Calculated properties

At the r2SCAN+rVV10 level, TaIrRhNi [No. 47] shows a calculated E_g of 0.00 eV.

According to r2SCAN0, Zn3In2O6 [R3m] (-1.5% biaxial strain in the (0001) plane) has a calculated E_g of 3.34 eV. In experiments on unstrained Zn3In2O6 (lamellar, wurtzite-type ZnO slabs interspersed with InO3 lamella, R-3m), the band gap is 2.6 eV.

According to AM05, B20 NiSi (+2.4% [001] uniaxial strain) has a calculated E_g of 0.00 eV. In experiments on unstrained NiSi (Pnma), the band gap is 0 eV (a metal, no gap).

At the DFT-r2SCAN level, Rh₃Al₅ [No. 99] shows a calculated E_g of 0.00 eV.

At the DD-RSH-CAM level, CdGeO₃ ilmenite shows a calculated E_g of 4.63 eV.

According to DFT-HSE06, Sr2SeF2 [I4/mmm] has a calculated E_g of 4.06 eV.

At the vdW-DF3-opt1 level, CaSiF₆ [No. 148] shows a calculated E_g of 7.78 eV.

At the DFT-HSE06 level, alpha-CdP₂ shows a calculated E_g of 2.10 eV. Experimentally, CdP2 (P43212) has a band gap of 2.02 eV (single crystal, 293 K).

According to DSH, MgTlCl₃ [No. 221] has a calculated E_g of 6.43 eV.

At the rMS-RPBEl level, BaPdBiO₆ [No. 149] shows a calculated E_g of 0.00 eV.

According to DFT-PBEsol, Rb₂CsNbO₄ [No. 121] has a calculated E_g of 3.47 eV.

According to DFT-HSE06, LiZn₂ScO₄ [No. 121] has a calculated E_g of 4.32 eV.